Calculated properties

1. TiFeSb in P42/mmc: r2SCAN (remark: the magnetic order is undecided) net magnetization 0.31 μ_B/atom
2. BiSbO3 in P21/c, Sn on the Sb site: derived from HSE06, and from the study of a defect (r2SCAN, against HSE06's band edges) depth of the dopant acceptor level from the nearest band edge 1.47 eV
3. HfTi3N4 in Cmmm: r2SCAN compression modulus 285 GPa
4. MoIr5Pt3 in Imm2: r2SCAN enthalpy of formation -0.15 eV/atom
5. Sm2DyAu3Sb4 in I-42d: r2SCAN average volume per atom 24.7 A^3/atom
6. Rb2BaCr2O8 in R-3m: HSE06 calculated minimum direct band gap 4.65 eV
7. Sc2TeSe2 in R-3m: a fit to the RPA's screening (on r2SCAN's bands) screening parameter μ 1.23 Å⁻¹
8. Ac2NiSi in Amm2: r2SCAN enthalpy of formation -0.46 eV/atom
9. Nd6Ge2RuS14 in P3: HSE06 (remark: 4f levels left out) calculated electronic band gap 2.12 eV
10. In2Ga13RhO24 in P1: r2SCANh enthalpy of formation -1.95 eV/atom
11. CuMn2AlO6 in C2/m: r2SCAN+U (remark: the magnetic order is undecided) largest local moment 2.70 μB, magnetic polarization J 0.59 T, E(lowest non-FM order) − E(FM) 1 meV per magnetic atom
12. Zn3Be8GaTe12 in P1: r2SCANh calculated electronic band gap 1.01 eV
13. Mg(OH)2 in Fd-3m: r2SCAN average volume per atom 9.1 A^3/atom; vs lab value: Mg(OH)2 (P-3m1): volume 8.15 Å³/atom (diffraction)
14. MoRhSi2 in P21: r2SCAN average volume per atom 13.7 A^3/atom
15. orthorhombic Y2W3O12: r2SCAN shear modulus μ 17 GPa, Young's modulus 44 GPa
16. Tl2WO6 in P321: r2SCAN+rVV10 shear modulus μ 29 GPa, Young's modulus 80 GPa
17. KAcO2 in R-3m: r2SCAN shear modulus μ 33 GPa, Young's modulus 84 GPa
18. YB3O6 in Pbcn: r2SCAN average volume per atom 9.7 A^3/atom
19. BeAl2Si2C4 in P63/mmc: HSE06 calculated minimum direct band gap 2.50 eV, crystal density 3.05 g/cm^3, energy above the lowest-energy combination of other phases 102 meV atom⁻¹
20. CsRbPdTeO5 in Pmmn: r2SCAN crystal density 5.80 g/cm^3, cohesive energy E_c 3.72 eV/atom
21. YHf2ZrN4 in P21/m: r2SCAN average volume per atom 12.4 A^3/atom
22. Ba2Cu2ThSe5 in C2/m: r2SCAN optical dielectric constant calculated with r2SCAN 6.87
23. Pd2AlGe in P21: r2SCAN compression modulus 152 GPa
24. W3Ni12Ge in P4/mmm: r2SCAN average volume per atom 11.5 A^3/atom